First-principles data

Formula, Space group, Case, observed, Theory, Remark, Result
ordered GeS₀.₅Se₀.₅, "Pmn2₁, orthorhombic", -0.8% biaxial strain in the (010) plane, "unstrained GeS0.5Se0.5 (alloy, Pnma): band gap = 1.38 eV (polarised absorption and photoreflectance)", LDA, doubtful: it relaxed to a cell whose proportions differ from the given one's by over 8%, theoretical energy gap 0.2 eV
ordered Mg₀.₂₅Hg₀.₅Zn₀.₂₅Te, "R3m, rhombohedral", -, -, r2SCAN, -, mean atomic volume 33 Å³/atom
SnMgSb₂, "I4̄2d, tetragonal", -, -, HSE06, -, theoretical minimum direct energy gap 0.995 eV
Pt₇Ir₂, "P3̄1m, trigonal", -, -, HSE06, -, density of states N(E) averaged over approximately E_F ± 0.2 eV 1.250 states/eV per atom
CrCs₂OBr₅, "I4mm, tetragonal", -, -, CHGNet 0.3.0 (machine-learned potential), -, elastic stiffness c44 2.31 GPa; ν (Hill average) 0.403; aggregate compressional wave velocity V_P 1.829 km s⁻¹; polycrystalline transverse sound velocity 0.739 km s⁻¹; Debye temperature (elastic) 76.48 K
SnPb3, Pmmn, -, -, r2SCAN, -, mean atomic volume 40 Å³/atom
InAgCoMg, "P4̄2m, tetragonal", -, -, SCAN+rVV10, -, density of states N(E) averaged over approximately E_F ± 0.4 eV 0.329 states/eV per atom; spin polarization around the Fermi energy -13.83 %; maximum site-projected spin moment 1.781 μB
Rh₅HfY₄, "P4/mmm, tetragonal", -, -, TASK, -, density of states N(E) averaged over approximately E_F ± 0.2 eV 0.423 states/eV per atom
Mg6Co2Ag, P-3m1, -, -, r2SCAN, -, B_0 55 GPa
Lu₃Y₅Sb₈, "R3̄m, rhombohedral", -, -, PBEsol, -, enthalpy of formation -1.1 eV per atom
CoRu₅Nb₂Ta₂, "Cm, monoclinic", Cm order with 80% unlike pairs, -, HSE06, -, theoretical energy gap 0.0 eV
Au₃KS₂, "R3̄m, rhombohedral", -, -, PBEsol, without LO-TO splitting, ω_max(Γ) 242 1/cm
Ni₉Pd₂Co, "I4/mmm, tetragonal", I4/mmm order with 67% unlike pairs, -, BEEF-vdW, -, density of states N(E) averaged over approximately E_F ± 0.4 eV 1.417 states/eV per atom; spin polarization around the Fermi energy -70.40 %; maximum site-projected spin moment 1.843 μB
Hg₂SnPb₂Se₅, "R3m, rhombohedral", -, -, r2SCAN, -, enthalpy of formation -0.4 eV per atom
ScLiHfSe4, Imma, -, -, HSE06, -, theoretical energy gap 1.6 eV
Ir₃CuRh₄Mn₄Si₄, "P4̄3m, cubic", -, -, PBEsol+DMFT, -, maximum long-time d-shell magnetic moment in the paramagnetic phase 3.686 μB; max. d-shell μ_inst 3.817 μB